* Zr4CN3 in C2/m: PBEsol (remark: doubtful: the average over energy may be far from the value at the Fermi level itself, and can even change the other way) DOS within ~0.4 eV of EF 0.271 states/eV per atom
* cubic KNaTaAsO6 in F-43m: PBE bulk elastic modulus 180 GPa
* IrRh2Sn in I4/mmm, (100) surface, 4.0 Å film: PBEsol surface formation energy 1.88 J/m²
* monoclinic Ga5N2PSbAs in Cm: SevenNet-l3i5 (machine-learned potential) formation energy -0.07 eV/atom
* orthorhombic AgCu2Sn in Cmcm, (0 0 1)-oriented surface, film 8.8 angstroms in thickness: PBEsol surface formation energy 0.94 J/m²
* ferroelectric orthorhombic HfO2: r2SCAN cell volume per atom 11.0 Å3/atom; vs experiment: HfO2 (P21/c): volume 11.53 Å³/atom (diffraction)
* trigonal CaZn2Sb2 in P-3m1, (10-11)-oriented surface, film 10.4 angstroms in thickness: PBE valence band maximum below the vacuum level 4.04 eV
* monoclinic Pt3Pd2 in C2/m, (1 0 0)-oriented surface, film 4.0 angstroms in thickness: vdW-DF-C09 DOS within ~0.2 eV of EF 1.491 states/eV per atom
* tetragonal ordered Ge0.5Si0.5O2 in P-421m, neutral V(Ge), supercell size: 24 atoms, reference: pure elements: PBEsol formation energy 10.96 eV
* monoclinic BaSb2 in C2/m, (0 1 0)-oriented surface, film 10.3 angstroms in thickness: PBEsol electron work function 3.39 eV
* monoclinic Mg2SnSiN4 in Pc: LAK effective mass of electrons 0.30 m0
* SnGeSb4Te8 in P1: PBE lattice parameter a 6.147 Å, unit-cell edge length b 7.553 Å, lattice parameter c 11.99 Å